First-principles data

CsRb2ReO4 (I-4)
functional: LDA
remark: doubtful: it includes the strain energy of another functional's geometry
ΔH$_f$: -1.86 eV per atom

trigonal RbMoSeO$_6$ (P312, trigonal), on the lattice of RbMoTeO6
functional: HSE06
remark: doubtful: a missing or small moment may come from starting with too little spin, or none
theoretical band gap: 0.00 eV

CaLa2ZrO6 (R3), on the lattice of SrLa2ZrO6
functional: HSE06
theoretical band gap: 5.86 eV

orthorhombic KNa$_2$P (Pmmn, orthorhombic), -0.75% biaxial strain in the (001) plane
functional: PET-OMAD-S (machine-learned potential)
atomic volume: 27.5 Å³ per atom

CdGa2GeAs4 (I-42m)
functional: HSE06
electron effective mass: 0.04 m_e

trigonal K$_2$SrO$_2$ (P-3m1, trigonal)
functional: HSE06
theoretical band gap: 1.43 eV

tetragonal LaAg$_2$Al$_2$ (I4/mmm, tetragonal), +1% uniaxial strain along [110]
functional: MACE-MPA-0 (machine-learned potential)
remark: without LO-TO splitting
maximum zone-center phonon frequency (no LO-TO splitting): 298 cm-1

orthorhombic ordered Al$_{0.8}$Ga$_{0.2}$N (Immm, orthorhombic)
functional: SevenNet-0 (machine-learned potential)
bulk elastic modulus: 275 GPa

monoclinic Ta$_2$VCo$_2$Cu (C2/m, monoclinic)
functional: r2SCAN
remark: without LO-TO splitting
maximum zone-center phonon frequency (no LO-TO splitting): 367 cm-1

rhombohedral LaFBrI (R3m, rhombohedral)
functional: r2SCAN+D3(BJ)
atomic volume: 29.2 Å³ per atom

tetragonal K$_2$TeCl$_4$ (I4/mmm, tetragonal)
functional: PET-MAD-S 1.6 (machine-learned potential)
remark: without LO-TO splitting
maximum zone-center phonon frequency (no LO-TO splitting): 260 cm-1

tetragonal Rh$_4$Pt (I4/m, tetragonal)
functional: HSE06
wavenumber of the lowest-lying optical phonon at the Brillouin zone centre (negative if imaginary): 160.0 cm-1

AgPtCu4 (F-43m)
functional: PBEsol
ΔH$_f$: 0.02 eV per atom

triclinic ordered InPSTe$_{1.5}$Se$_{1.5}$ (P1, triclinic)
functional: PET-OMAD-S+D3(BJ) (machine-learned potential)
remark: doubtful: it relaxed to a cell whose proportions differ from the given one's by over 8%
atomic volume: 26.4 Å³ per atom

trigonal CuAsS (P-3m1, trigonal), -2.4% biaxial strain in the (10-10) plane
functional: WC
average DOS within approximately ±0.2 eV of the Fermi level: 0.258 states/eV per atom

cubic Sc$_3$GaO (Pm-3m, cubic)
functional: HSE06
average DOS within approximately ±0.4 eV of the Fermi level: 0.516 states/eV per atom

rhombohedral ordered CdS$_{0.2}$Te$_{0.8}$ (R3m, rhombohedral), +1.6% uniaxial strain along [1-100]
functional: PBEsol
wavenumber of the lowest-lying optical phonon at the Brillouin zone centre (negative if imaginary): 20.68 cm-1

rhombohedral In$_5$Al$_2$As$_5$P$_2$ (R3m, rhombohedral)
functional: PBEsol
C$_{33}$: 119.8 GPa
C$_{44}$: 27.02 GPa
VRH Poisson's ratio: 0.288
estimated Vickers hardness (empirical correlation): 4.675 GPa
polycrystalline longitudinal sound velocity: 4.608 km s⁻¹
v$_t$ (polycrystal): 2.514 km s⁻¹

trigonal Hg$_6$S$_4$SeTe (P3m1, trigonal)
functional: PET-OMat-S (machine-learned potential)
VRH shear modulus G: 14.13 GPa
Hill-averaged Young's modulus: 38.20 GPa
C$_{11}$: 60.69 GPa
C$_{12}$: 34.64 GPa
C$_{13}$: 30.23 GPa
C$_{33}$: 75.79 GPa

tetragonal ScZrTi$_2$P$_2$ (I4mm, tetragonal)
functional: PBEsol
in-plane ρλ product: 10.86 10⁻¹⁶ Ω m²
ρ$_{0λ}$ along c: 26.45 10⁻¹⁶ Ω m²
VRH Poisson's ratio: 0.248
polycrystalline longitudinal sound velocity: 7.127 km s⁻¹
v$_t$ (polycrystal): 4.127 km s⁻¹
θ$_D$^el: 541.3 K

hexagonal RbCdP (P6$_3$/mmc, hexagonal), on the lattice of KCdP
functional: r2SCAN
mean distance to the closest neighbouring atom: 2.877 Å
average nearest-neighbor distance at the 12-coordinate Rb site: 3.553 Å

β-MgAgSb (P4/nmm), +0.75% biaxial strain in the (100) plane
functional: optB88-vdW
atomic volume: 22.7 Å³ per atom
observed: unstrained MgAgSb (I-4c2): volume = 22.27 Å³/atom (diffraction)

monoclinic Na$_3$YP$_2$O$_8$ (C2/m, monoclinic)
functional: PBEsol
θ$_D$^el: 458.1 K

tetragonal Y$_3$Si$_2$ (P4/mbm, tetragonal)
functional: PET-OMat-S (machine-learned potential)
VRH shear modulus G: 41.07 GPa
Hill-averaged Young's modulus: 103.7 GPa
C$_{11}$: 133.2 GPa
C$_{12}$: 40.18 GPa
C$_{13}$: 53.71 GPa
C$_{33}$: 96.55 GPa